Hf2Zr2TiSe10 (space group Cm), sheet, 2 layers by r²SCAN → calculated Eg (direct) 0.422 eV
K3NbSe2Te2(110) (space group Fmm2), 16.2 Å film by optPBE-vdW → calculated Eg (direct) 1.406 eV
KH2N(010) (space group P21212), 10.5 Å film by HSE → calculated Eg (direct) 2.934 eV
IrSbS(100) (space group Pca21), 12.1 Å film by HISS → calculated Eg (direct) 1.185 eV
MgSbSe2I(010) (space group C2/m), 8.1 Å film by HISS+SOC → calculated Eg (direct) 2.497 eV
CsPdBr3 (space group C2/m), (010) surface, 21.4 Å film by rev-vdW-DF2 → calculated Eg (direct) 1.253 eV
Cd2ZnS2Te(100) (space group Imm2), 8.3 Å film by sX-LDA → calculated Eg (direct) 1.979 eV
Fr2PoCl4Br2 (space group I4/mmm) by HSE → calculated Eg (direct) 4.130 eV
tetragonal yttrium orthoniobate(001) (space group I41/a), 5.4 Å film by GGA-PBEsol → calculated Eg (direct) 4.316 eV; vs observed: bulk YNbO4 (C2/c): band gap 4.1 eV (powder, absorption edge and luminescence excitation)
CaCuSb(11-20) (space group P63/mmc), 4.4 Å film by r2SCAN+SOC → calculated Eg (direct) 1.302 eV
BaZnTiSe4(100) (space group P4/nbm), 12.2 Å film by HSE → calculated Eg (direct) 2.798 eV
RhTeBr (space group P21/m), sheet, 1 layer by HSE06+D3 → calculated Eg (direct) 1.675 eV
Ag2CdSiS3Se (space group Cm) by HISS+SOC → calculated Eg (direct) 2.462 eV, harmonic average of the effective mass of holes over crystal directions 0.931 mₑ
Cs2AuCuSe2(010) (space group C2/m), 10.8 Å film by HSE → calculated Eg (direct) 1.824 eV
CsBeF3(001) (space group P212121), 12.9 Å film by r²SCAN (remark: doubtful) → calculated Eg (direct) 7.358 eV
Al5P3As2 (space group Cm) by HISS → calculated Eg (direct) 2.776 eV, harmonic average of the effective mass of holes over crystal directions 0.321 mₑ